1. AlB2-type VB2: DFT (PBEsol) atomic volume 7.7 Å^3/atom; vs lab value: volume 7.93 Å³/atom (295 K, diffraction)
2. AlInSb2 [P-4m2, no. 115], (001) in-plane biaxial strain of -0.75%: DFT (PBEsol) lattice parameter a 4.453 angstrom, cell parameter along the c axis 6.374 angstrom, density 5.062 g/cm^3, ⟨d_NN⟩ 2.710 angstrom, shortest In–X distance (X in the first shell) 2.799 angstrom, longest In–neighbour distance in the first coordination sphere 2.799 angstrom
3. Heusler SnNi2Li: DFT (PBEsol) D(E) averaged from about 0.2 eV below to about 0.2 eV above E_F 0.606 states/eV per atom, Fermi velocity averaged over the Fermi surface 5.362 10⁵ m/s, G_VRH 29.17 GPa, VRH-averaged elastic modulus E 81.26 GPa, elastic tensor component C11 131.6 GPa, elastic tensor component C12 123.7 GPa
4. CdZn2SSe2 [I-4m2], on the lattice of MgZn2SSe2: HSE06@PBE calculated band gap 2.19 eV
5. AlB2-type YB2 [P6/mmm, no. 191]: DFT-LDA minimum optical phonon frequency ω_min at the Γ point (imaginary modes negative) 360.2 cm^-1
6. O3-NaScO2 [R-3m]: DFT (PBEsol) G_VRH 75.37 GPa, VRH-averaged elastic modulus E 184.3 GPa, elastic tensor component C11 276.1 GPa, elastic tensor component C12 70.04 GPa, elastic tensor component C13 40.46 GPa
7. CuMo [P4/mmm, no. 123]: MACE-MPA-0 (machine-learned potential) minimum optical phonon frequency ω_min at the Γ point (imaginary modes negative) 141.6 cm^-1
8. rock-salt SrS [Fm-3m], +1% uniaxial strain along [001]: DFT (PBEsol) density 3.712 g/cm^3, ⟨d_NN⟩ 2.980 angstrom, shortest Sr–X distance (X in the first shell) 2.980 angstrom, longest Sr–neighbour distance in the first coordination sphere 3.014 angstrom, average Poisson strain -0.130 %; vs lab value: unstrained SrS (Fm-3m): density 3.643 g/cm³
9. Cu2Mg [P6/mmm, no. 191]: WC elastic tensor component C13 51.28 GPa, elastic tensor component C33 122.6 GPa, elastic tensor component C44 30.75 GPa, Voigt-Reuss-Hill Poisson ratio ν_VRH 0.307, longitudinal sound speed in the polycrystalline material 5.020 km/s, v_t (polycrystal) 2.649 km/s
10. hcp Cd [P63/mmc]: WC ρλ figure of merit for basal-plane transport 13.40 10⁻¹⁶ Ω m², c-axis resistivity scaling figure of merit (ρ_0λ) 10.43 10⁻¹⁶ Ω m²
11. Sc2InN3 [P3m1, no. 156]: DFT (PBEsol) calculated lowest direct band-gap energy E_dir 1.683 eV
12. rock-salt NaBr [Fm-3m, no. 225]: DFT (PBE) calculated lowest direct band-gap energy E_dir 4.064 eV; vs lab value: band gap 7.5 eV (NaCl structure, approximate value)